TiWFeB2 in Cmmm, No. 65 by DFT-r2SCAN -> maximum atomic magnetic moment μ_max 2.16 μB, saturation magnetic polarisation J_s 0.00 T, magnitude of the spin polarisation P at the Fermi energy 0.0 %, energy gain of the FM state over the most stable alternative spin configuration -32.7 meV per magnetic atom
Nb3Se2I4 in Cc, No. 9 by r2SCAN+rVV10 -> maximum atomic magnetic moment μ_max 0.48 μB, saturation magnetic polarisation J_s 0.00 T, energy gain of the FM state over the most stable alternative spin configuration -7.3 meV per magnetic atom
LaMnGe2 in I-4m2 by DFT-r2SCAN -> maximum atomic magnetic moment μ_max 3.75 μB, saturation magnetic polarisation J_s 0.02 T, magnitude of the spin polarisation P at the Fermi energy 11 %, energy gain of the FM state over the most stable alternative spin configuration -118 meV per magnetic atom
CsTi2Po2O in P4/mmm, No. 123 by DFT-r2SCAN -> maximum atomic magnetic moment μ_max 0.76 μB, saturation magnetic polarisation J_s 0.00 T, magnitude of the spin polarisation P at the Fermi energy 0.0 %, energy gain of the FM state over the most stable alternative spin configuration -75 meV per magnetic atom
Gd2AlGe2 in Immm, No. 71 by DFT-r2SCAN -> maximum atomic magnetic moment μ_max 7.18 μB, saturation magnetic polarisation J_s 1.58 T, magnitude of the spin polarisation P at the Fermi energy 37 %, energy gain of the FM state over the most stable alternative spin configuration 6 meV per magnetic atom
Li6Mn2O5 in Immm, No. 71 by DFT-r2SCAN -> maximum atomic magnetic moment μ_max 3.91 μB, saturation magnetic polarisation J_s 0.00 T, energy gain of the FM state over the most stable alternative spin configuration -181 meV per magnetic atom
Sr2Co2O5 in Pmmm, No. 47 by r2SCAN+U -> maximum atomic magnetic moment μ_max 2.75 μB, saturation magnetic polarisation J_s 0.00 T, energy gain of the FM state over the most stable alternative spin configuration -330 meV per magnetic atom; vs lab value: SrCoO2.5 (Ima2): ordered moment = 3.12 μB (for Co, give or take 0.13, the larger of two, on the octahedral site, at 10 K, by neutron diffraction, on a powder)
Ag3Ni2O4 in P63/mmc, No. 194 by DFT-r2SCAN (remark: the magnetic order is undecided) -> maximum atomic magnetic moment μ_max 0.97 μB, saturation magnetic polarisation J_s 0.22 T, magnitude of the spin polarisation P at the Fermi energy 90 %, energy gain of the FM state over the most stable alternative spin configuration 2 meV per magnetic atom
manganese monoboride (MnB) in Pm-3m, No. 221 by DFT-PBE -> maximum atomic magnetic moment μ_max 0.96 μB, saturation magnetic polarisation J_s 0.71 T, magnitude of the spin polarisation P at the Fermi energy 7 %, energy gain of the FM state over the most stable alternative spin configuration 8 meV per magnetic atom; vs lab value: MnB (Pnma): saturation moment per atom = 0.96 μB (0 K)
A15 Ti3Ir in Pm-3n, No. 223 by DFT-r2SCAN -> maximum atomic magnetic moment μ_max 0.34 μB, saturation magnetic polarisation J_s 0.07 T, magnitude of the spin polarisation P at the Fermi energy 1 %, energy gain of the FM state over the most stable alternative spin configuration -4 meV per magnetic atom
LiCu9Fe10O20 in P2/m, No. 10 by r2SCAN+U (remark: the magnetic order is undecided) -> maximum atomic magnetic moment μ_max 3.99 μB, saturation magnetic polarisation J_s 0.00 T, energy gain of the FM state over the most stable alternative spin configuration -7 meV per magnetic atom
Cs2TcF6 in P-3m1, No. 164 by DFT-r2SCAN -> maximum atomic magnetic moment μ_max 1.73 μB, saturation magnetic polarisation J_s 0.00 T, energy gain of the FM state over the most stable alternative spin configuration -1 meV per magnetic atom
Fe2OCl4 in Amm2, No. 38 by r2SCAN+U -> maximum atomic magnetic moment μ_max 3.52 μB, saturation magnetic polarisation J_s 0.00 T, energy gain of the FM state over the most stable alternative spin configuration -218 meV per magnetic atom
CsNaFeO3 in C2/c, No. 15 by r2SCAN+U -> maximum atomic magnetic moment μ_max 3.12 μB, saturation magnetic polarisation J_s 0.00 T, energy gain of the FM state over the most stable alternative spin configuration -39 meV per magnetic atom
Lu6FeSb2 in P-62m, No. 189 by DFT-r2SCAN -> maximum atomic magnetic moment μ_max 2.41 μB, saturation magnetic polarisation J_s 0.05 T, magnitude of the spin polarisation P at the Fermi energy 58 %, energy gain of the FM state over the most stable alternative spin configuration 27 meV per magnetic atom
Cu3Au-type Mn3Rh by DFT-r2SCAN -> maximum atomic magnetic moment μ_max 3.86 μB, saturation magnetic polarisation J_s 0.80 T, magnitude of the spin polarisation P at the Fermi energy 53 %, energy gain of the FM state over the most stable alternative spin configuration -336 meV per magnetic atom; vs lab value: ordered moment = 3.5 μB (for Mn, triangular structure, neutron diffraction)
FeTiTaO6 in P-421m, No. 113 by DFT-PBE -> maximum atomic magnetic moment μ_max 3.59 μB, saturation magnetic polarisation J_s 0.00 T, energy gain of the FM state over the most stable alternative spin configuration -243 meV per magnetic atom
Li2ZnMo2O5 in Cm by r2SCAN+U -> maximum atomic magnetic moment μ_max 1.73 μB, saturation magnetic polarisation J_s 0.00 T, energy gain of the FM state over the most stable alternative spin configuration -181 meV per magnetic atom
MnFe3Si2 in P-3m1, No. 164 by DFT-r2SCAN -> maximum atomic magnetic moment μ_max 3.24 μB, saturation magnetic polarisation J_s 1.60 T, magnitude of the spin polarisation P at the Fermi energy 35 %, energy gain of the FM state over the most stable alternative spin configuration 34 meV per magnetic atom
SrFeTeO6 in C2, No. 5 by r2SCAN+U (remark: the magnetic order is undecided) -> maximum atomic magnetic moment μ_max 3.40 μB, saturation magnetic polarisation J_s 0.38 T, energy gain of the FM state over the most stable alternative spin configuration 0.0 meV per magnetic atom
Tl3Bi2Mn2Cl13 in P1, No. 1 by DFT-r2SCAN (remark: the magnetic order is undecided) -> maximum atomic magnetic moment μ_max 4.41 μB, saturation magnetic polarisation J_s 0.00 T, energy gain of the FM state over the most stable alternative spin configuration 0.0 meV per magnetic atom
AgCo3CrS5 in R3m, No. 160 by DFT-r2SCAN -> maximum atomic magnetic moment μ_max 2.75 μB, saturation magnetic polarisation J_s 0.00 T, energy gain of the FM state over the most stable alternative spin configuration -119 meV per magnetic atom
GdYTi3N5 in R3m, No. 160 by DFT-r2SCAN (remark: the magnetic order is undecided) -> maximum atomic magnetic moment μ_max 6.88 μB, saturation magnetic polarisation J_s 0.00 T, magnitude of the spin polarisation P at the Fermi energy 0.0 %
RbFeF3 in P4/mmm, No. 123 by r2SCAN+rVV10 -> maximum atomic magnetic moment μ_max 3.40 μB, saturation magnetic polarisation J_s 0.00 T, energy gain of the FM state over the most stable alternative spin configuration -72 meV per magnetic atom; vs lab value: RbFeF3 (Pm-3m): ordered moment = 4.6 μB (for Fe); RbFeF3 (phase not stated): saturation moment per atom = 0.103 μB (1.46 K, weak spontaneous moment)